r²SCAN predicts that CZTS (Cu2ZnSnS4) in I-4 has an average volume per atom of 19.8 A^3/atom. As measured, Cu2ZnSnS4 (I-4) has a volume of 20.02 Å³/atom (293 K, diffraction).
r2SCAN+SOC gives Ge2LaMgRh in I-4m2 an average volume per atom of 19.8 A^3/atom.
GGA-PBEsol gives InN3Sc2 in P-3m1 (at p = 8 GPa) an average volume per atom of 11.2 A^3/atom.
LDA predicts that BGa3N2P2 in P-4m2 has an average volume per atom of 13.0 A^3/atom.